At the revTPSS level, a neutral Hf antisite on the Ge site (site 2 of 2) in HfSnGe₂O₈ (Cmm2, No. 35) (24-atom supercell) shows a calculated largest E_g near the Fermi energy of 2.548 eV and a calculated E_LUMO − E_HOMO of 2.548 eV.
At the DFT-PBEsol level, Li₄Zn₄As₃P (P4̄3m, No. 215) shows a calculated largest E_g near the Fermi energy of 0.886 eV and a calculated E_LUMO − E_HOMO of 0.886 eV.
According to DFT-HSE06, a neutral vanadium-site vacancy in MgV₂O₆ (C2/m, No. 12) (27-atom supercell) has a calculated largest E_g near the Fermi energy of 2.695 eV, a calculated E_LUMO − E_HOMO of 0.614 eV, a total magnetic moment per cell of 3 μB and a maximum spin magnetic moment on a single atom of 0.846 μB.
At the DFT-PBE level, a neutral Se-site vacancy (site 3 of 4) in W₃MoSe₈ (Pmm2, No. 25) (24-atom supercell) shows a calculated largest E_g near the Fermi energy of 0.564 eV and a calculated E_LUMO − E_HOMO of 0.564 eV.
At the DFT (LDA) level, Li₂SnWO₆ (R3, No. 146) shows a calculated largest E_g near the Fermi energy of 2.746 eV and a calculated E_LUMO − E_HOMO of 2.746 eV.
At the PBE0@PBE level, InGa₃O₆ (Cm, No. 8) shows a calculated largest E_g near the Fermi energy of 4.033 eV and a calculated E_LUMO − E_HOMO of 4.033 eV. Experiment gives (In0.25Ga0.75)2O3 (alloy) a band gap of 4.55 eV (PLD film).
According to r2SCAN+D3(BJ), V substituting for W (site 3 of 4) in W4S5Se3 (Pm) (25% V) has a calculated largest E_g near the Fermi energy of 0.709 eV and a calculated E_LUMO − E_HOMO of 0.000 eV.
At the DFT-HSE06 level, P substituting for S (site 1 of 5) in Zn6S5Se (P3m1) (6.67% P) (remark: doubtful) shows a calculated largest E_g near the Fermi energy of 2.808 eV, a total magnetic moment per cell of 0.000 μB and a maximum spin magnetic moment on a single atom of 0.015 μB.
At the PBEsol0 level, a Nb-on-Ti substitution in TiSi₂O₆ (C2, No. 5) (1 of 4 replaced) shows a calculated largest E_g near the Fermi energy of 4.431 eV, a calculated E_LUMO − E_HOMO of 2.349 eV, a total magnetic moment per cell of 1 μB and a maximum spin magnetic moment on a single atom of 0.730 μB.
According to PW91, a B-on-Ge substitution in SnGeSiN₄ (P2₁/m, No. 11) (25% B substitution) has a calculated largest E_g near the Fermi energy of 1.668 eV and a calculated E_LUMO − E_HOMO of 0.000 eV.
According to DFT-PBEsol, a Cl-on-S substitution (site 4 of 4) in K₂Hg₃Ge₂S₈ (C2, No. 5) (6.25% Cl substitution) has a calculated largest E_g near the Fermi energy of 1.074 eV and a calculated E_LUMO − E_HOMO of 0.000 eV. In experiments on undoped K2Hg3Ge2S8 (monoclinic, C2), the band gap is 2.7 eV.
At the HSE06@PBE level, an In-on-Al substitution in GaAl₂As₃ (Cm, No. 8) (1 of 10 replaced) shows a calculated largest E_g near the Fermi energy of 2.021 eV and a calculated E_LUMO − E_HOMO of 2.021 eV.
According to HSEsol, a neutral Se-site vacancy in a sheet of GeSe (36-atom supercell) has a calculated largest E_g near the Fermi energy of 0.905 eV and a calculated E_LUMO − E_HOMO of 0.905 eV.
According to DFT-HSE06, a neutral Si vacancy (site 1 of 2) in SiO2 (P213) (24-atom cell) has a calculated largest E_g near the Fermi energy of 3.684 eV, a calculated E_LUMO − E_HOMO of 2.547 eV, a total magnetic moment per cell of 4 μB and a maximum spin magnetic moment on a single atom of 0.752 μB. Experiment gives undoped SiO2 (hexagonal, P3121) a band gap of 8.9 eV (direct).
According to DFT-HSE06, I substituting for S (site 1 of 4) in AlS (P63mc) (1 in 24) has a calculated largest E_g near the Fermi energy of 1.585 eV, a calculated E_LUMO − E_HOMO of 0.000 eV and a maximum spin magnetic moment on a single atom of 0.025 μB.
According to HSE03, MnO (R3̄m, No. 166) ((0001) biaxial strain, ε_∥ = +4.5%) has a calculated largest E_g near the Fermi energy of 2.426 eV, a calculated E_LUMO − E_HOMO of 2.426 eV and a maximum spin magnetic moment on a single atom of 4.291 μB. In experiments on unstrained MnO (Fm-3m), the band gap is 3.6 eV. In experiments on unstrained MnO (NaCl type, rhombohedrally distorted, R-3m), the ordered moment is 4.7 μB (for Mn).
According to DFT-HSE06, In₂Ga₂PAs₃ (R3m, No. 160) has a calculated largest E_g near the Fermi energy of 0.774 eV and a calculated E_LUMO − E_HOMO of 0.774 eV.
According to PBE0@PBE, a S-on-Br substitution in matlockite-type PbFBr (1 of 8 replaced) has a calculated largest E_g near the Fermi energy of 2.050 eV, a calculated E_LUMO − E_HOMO of 1.931 eV, a total magnetic moment per cell of 1 μB and a maximum spin magnetic moment on a single atom of 0.400 μB.
At the DFT-r2SCAN level, a neutral Al antisite on the Sc site (site 3 of 3) in Sc₇AlN₈ (Cmmm, No. 65) (32-atom supercell) shows a calculated largest E_g near the Fermi energy of 0.436 eV and a calculated E_LUMO − E_HOMO of 0.436 eV.
At the HSE06@PBE level, a neutral S-site vacancy in Pb₂SSe (R3̄m, No. 166) (28-atom supercell) shows a calculated largest E_g near the Fermi energy of 0.602 eV and a calculated E_LUMO − E_HOMO of 0.602 eV. As measured, undoped PbS0.5Se0.5 (alloy, Fm-3m) has a band gap of 0.33 eV (300 K).
According to PBE+D3(BJ), Cd5ZnSSe5 (P3m1) has a calculated largest E_g near the Fermi energy of 0.505 eV and a calculated E_LUMO − E_HOMO of 0.505 eV.
According to DFT-PBE, a neutral Al antisite on the In site in ZnAlInSe₄ (I4̄, No. 82) (35-atom supercell) has a calculated largest E_g near the Fermi energy of 1.576 eV and a calculated E_LUMO − E_HOMO of 1.576 eV.
According to HSE06@PBE, Mg₂Zn₃S₅ (Cm, No. 8) has a calculated largest E_g near the Fermi energy of 3.401 eV and a calculated E_LUMO − E_HOMO of 3.401 eV.
At the rSCAN level, Zr₂S₃Se (P3m1, No. 156) shows a calculated largest E_g near the Fermi energy of 0.747 eV and a calculated E_LUMO − E_HOMO of 0.747 eV.